DFT results

| Compound | Space group | System | Method | Remark | Cell volume per atom [Å3/atom] | expt. |
|---|---|---|---|---|---|---|
| Ta6NiPt | Pm-3, no. 200 | - | DFT-r2SCAN | - | 17 | - |
| NbCd3 | Pm-3m, no. 221 | - | PET-OMat-S (machine-learned potential) | - | 20 | volume = 18.72 Å³/atom (diffraction) |
| AgFeI4 | I-4, no. 82 | - | MACE-MPA-0 (machine-learned potential) | not the ground state | 43 | - |
| ordered Co2Hf0.5Zr0.5Si2 | Cmmm, no. 65 | - | MACE-MPA-0 (machine-learned potential) | - | 14 | - |
| AgNaCu2Se2 | P-3m1, no. 164 | - | DFT-r2SCAN | - | 19 | - |
| rhombohedral elemental antimony | - | +1% biaxial strain in the (11-20) plane | r²SCAN+D3(BJ)-ATM | - | 31 | unstrained Sb (R-3m): volume = 29.99 Å³/atom (78 K, diffraction) |
| YAg2In | I4/mmm, no. 139 | - | DFT-HSE06 | - | 21 | YAg2In (Fm-3m): volume = 20.66 Å³/atom (diffraction) |
| ordered NaIn0.5Al0.5Se2 | I-4, no. 82 | - | WC | doubtful: it relaxed to a cell whose proportions differ from the given one's by over 8% | 28 | - |